Computed values

Crystal	Symmetry	Theory	r2SCAN band gap with spin-orbit coupling [eV]	measured
RbBiBe2Cl8	R-3	r²SCAN + SOC	2.65	-
Ba3Sr4O7	Immm	r²SCAN + SOC	2.82	-
paraelectric SbSI	Pnma, no. 62	r²SCAN + SOC	1.68	band gap 1.88 eV
rhombohedral Na$_{4}$SrAs$_{2}$	R$\bar{3}$m, no. 166	r²SCAN + SOC	1.05	-
AlS	C2/m	r²SCAN + SOC	2.14	-
triclinic C$_{10}$H$_{12}$AgF$_{3}$N$_{2}$O$_{2}$	P$\bar{1}$, no. 2	r²SCAN + SOC	2.56	-
rhombohedral YZnPO	R$\bar{3}$m, no. 166	r²SCAN + SOC	1.55	-
tetragonal ordered RbI$_{0.25}$Cl$_{0.75}$	I4/mmm, no. 139	r²SCAN + SOC	4.67	-
monoclinic Rb$_{2}$Cd$_{3}$O$_{4}$	C2/c, no. 15	r²SCAN + SOC	1.17	-
monoclinic FrHCl$_{6}$	C2/m, no. 12	r²SCAN + SOC	2.67	-
C6H4BaN2O5	P-1	r²SCAN + SOC	3.69	-
rhombohedral RbBiS$_{2}$	R$\bar{3}$m, no. 166	r²SCAN + SOC	1.19	band gap 1.36 eV (300 K, thermal gap)
cubic Cs$_{2}$LiScCl$_{6}$	Fm$\bar{3}$m, no. 225	r²SCAN + SOC	4.22	-
Ca2TaN3	Cmc21	r²SCAN + SOC	3.28	-
Li2GeV2SiO10	Pm	r²SCAN + SOC	2.37	-
Ra2AsI	R-3m	r²SCAN + SOC	1.39	-